1. Al3SbS4Se2 (space group Cm): SevenNet-0 (machine-learned potential) heat of formation -0.8 eV atom⁻¹
2. CrVO4-type indium phosphate (space group Cmcm): OFR2 (remark: doubtful: it relaxed to a cell whose proportions differ from the given one's by over 8%) heat of formation -2.0 eV atom⁻¹
3. sodium lanthanum zirconium oxide NaLaZrO4 (space group P4/nmm): vdW-DF-cx (remark: doubtful: it includes the strain energy of another functional's geometry) heat of formation -3.2 eV atom⁻¹
4. WCo5 (space group P-62m): r²SCAN heat of formation 0.1 eV atom⁻¹
5. calcium zinc tin silicide CaZn2SnSi (space group I-4m2): HSE heat of formation -0.2 eV atom⁻¹
6. Ra4TeSeF4 (space group Cmmm): PET-MAD-S 1.6 (machine-learned potential) heat of formation -3.2 eV atom⁻¹
7. hafnium molybdenum nitride HfMoN2 (space group P-6): r²SCAN heat of formation -1.2 eV atom⁻¹
8. BaSrSc2Se6 (space group Cm): DFT-LDA (remark: doubtful: it includes the strain energy of another functional's geometry) heat of formation -1.6 eV atom⁻¹
9. hafnium zirconium molybdenum nitride HfZr2MoN4 (space group P-6m2): HSE heat of formation -1.3 eV atom⁻¹
10. Sc-Pt-Cu compound ScPtCu (space group Cmcm): BLYP (remark: doubtful: it includes the strain energy of another functional's geometry) heat of formation -0.9 eV atom⁻¹
11. Cd8S7Se (space group P3m1): rev-vdW-DF2 (remark: doubtful: it includes the strain energy of another functional's geometry) heat of formation -0.7 eV atom⁻¹
12. magnesium silver zirconium selenide MgAg2ZrSe4 (space group I-42m): DFT-LDA (remark: doubtful: it includes the strain energy of another functional's geometry) heat of formation -0.7 eV atom⁻¹
13. Pb4STe3 (space group R3m): PET-OMat-S (machine-learned potential) (remark: doubtful: it relaxed to a cell whose proportions differ from the given one's by over 8%) heat of formation -0.3 eV atom⁻¹
14. MgNb2Ti (space group P4/mmm): MACE-MPA-0 (machine-learned potential) heat of formation 0.1 eV atom⁻¹
15. LiCd2GaO4 (space group I-42m): GGA-PBEsol heat of formation -1.5 eV atom⁻¹
16. In5N2P3 (space group R3m): DFT-LDA (remark: doubtful: it includes the strain energy of another functional's geometry) heat of formation -0.1 eV atom⁻¹
17. Ir-Ga compound Ir3Ga (space group Cmmm): mBEEF heat of formation -0.2 eV atom⁻¹
18. Ca2CdTeO6 (space group R3): RPA@r²SCAN heat of formation -2.2 eV atom⁻¹
19. TiSi2O6 (space group P-31m): vdW-DF2 heat of formation -2.9 eV atom⁻¹
20. fluorite-type platinum dialuminide: SevenNet-l3i5 (machine-learned potential) heat of formation -0.9 eV atom⁻¹; vs expt.: formation enthalpy -252 kJ/mol (quoted from the de Boer and Pretorius compilations)
21. CaCuAl (space group P-62m): GGA-PBEsol heat of formation -0.2 eV atom⁻¹
22. Sr-Mg-Cu compound Sr2MgCu (space group P4mm): GGA-PBEsol heat of formation 0.1 eV atom⁻¹
23. PbHg2MgTeS3 (space group P1): r²SCAN heat of formation -0.6 eV atom⁻¹
24. GeSnSSe (space group Cm): MACE-MPA-0 (machine-learned potential) heat of formation -0.3 eV atom⁻¹